HSE06 run on AgSbS2 (Pnma), (100) slab, film thickness 15.4 Å finished: calculated energy gap = 1.54 eV; vs experiment: bulk AgSbS2 (phase not stated): band gap 1.72 eV
LDA run on ZrHfS3Se (C2/m), nanosheet, 2-layer slab finished: calculated energy gap = 0.61 eV
HISS run on Ag4BaAs2 (P42/mnm) finished: calculated energy gap = 0.00 eV
PBEsol+D3 run on GaIn3Te3S (Cm) (remark: doubtful: the gap is so narrow that the bands may be crossed or inverted) finished: calculated energy gap = 0.05 eV
GLLB-SC run on HgCd3MgSeTe4 (P1) finished: calculated energy gap = 1.45 eV
HSE06 run on Pd3V, (111)-oriented film, thickness ≈ 11 Å finished: calculated energy gap = 0.00 eV
r²SCAN run on AgY2 (P-62m) finished: calculated energy gap = 0.00 eV
HSEsol run on Ga2S2Te (Cc) finished: calculated energy gap = 2.58 eV
HSE06 run on ZrCu2Zn (Fm-3m) finished: calculated energy gap = 0.00 eV
r²SCANh run on AlAgSe2 (Pna21) finished: calculated energy gap = 2.51 eV; vs experiment: AlAgSe2 (I-42d): band gap 2.55 eV
HISS run on PdCo5 (P-3m1), (10-10) slab, film thickness 8.8 Å finished: calculated energy gap = 0.00 eV
r²SCAN run on AlInN2 (Pna21), (010) slab, film thickness 10.0 Å finished: calculated energy gap = 1.65 eV; vs experiment: Al0.5In0.5N (alloy, wurtzite, P63mc): optical gap 2.56 eV (film, sputtered on sapphire, degenerate n-type 10^20-10^21 cm-3, Burstein-Moss shifted)
r²SCAN run on Mg3Y3IrPt2 (P-62m) finished: calculated energy gap = 0.00 eV
r²SCAN+rVV10 run on SnPdAuAg (F-43m), (110) slab, film thickness 18.4 Å finished: calculated energy gap = 0.00 eV
HSE06+D3 run on CrS2 (R3m), nanosheet, 3-layer slab finished: calculated energy gap = 1.37 eV
HISS run on Rh3La2Ge (P63/mmc), (10-10) slab, film thickness 14.6 Å finished: calculated energy gap = 0.00 eV
HSEsol run on AgPdCaSi2 (I-4m2), (100) slab, film thickness 4.2 Å finished: calculated energy gap = 0.00 eV
HSE12 run on BaAgBiS3 (P21/m), (100) surface, 8.2 Å film finished: calculated energy gap = 1.14 eV
rVV10 run on TaZr2Se6 (R-3), nanosheet, 2-layer slab finished: calculated energy gap = 0.00 eV
HSE06 run on AuLi4 (I4/m) finished: calculated energy gap = 0.00 eV
rev-vdW-DF2 run on Cd2BeSeTe2 (I-4m2), (100) slab, film thickness 10.6 Å finished: calculated energy gap = 1.18 eV
HSE06 run on HgBe2CdTe4 (I-4) finished: calculated energy gap = 2.02 eV
HISS run on Sr3YZn4 (P4/mmm), (110) surface, 10.6 Å film finished: calculated energy gap = 0.00 eV
LDA run on In2Sb2S3Te3 (Pm) finished: calculated energy gap = 0.00 eV
r²SCAN run on Cu5ScY4 (P4/mmm), (110) slab, film thickness 9.6 Å finished: calculated energy gap = 0.00 eV
HSEsol run on Ni5Pt4, (100)-oriented film, thickness ≈ 8 Å, indexed as {110} in the underlying cubic cell finished: calculated energy gap = 0.00 eV
HSE06 run on NiSiSe, (100) film, about 8 Å thick finished: calculated energy gap = 0.31 eV
HISS+SOC run on TaNaBr6 (C2/m), nanosheet, 2-layer slab finished: calculated energy gap = 3.34 eV
GGA-PBEsol run on Y3Si (Pnma) finished: calculated energy gap = 0.00 eV
r²SCAN run on Au2Rb2SeTe (Amm2) (remark: doubtful: the cells may differ in a second way, such as a distortion that only some of them made, so their differences needn't come from the stated change) finished: calculated energy gap = 2.07 eV
HSE06 run on NbAlO4 (P2/c) finished: calculated energy gap = 4.86 eV
HSE06 run on TaIrSi (Pnma), (001) surface, 14.5 Å film finished: calculated energy gap = 0.00 eV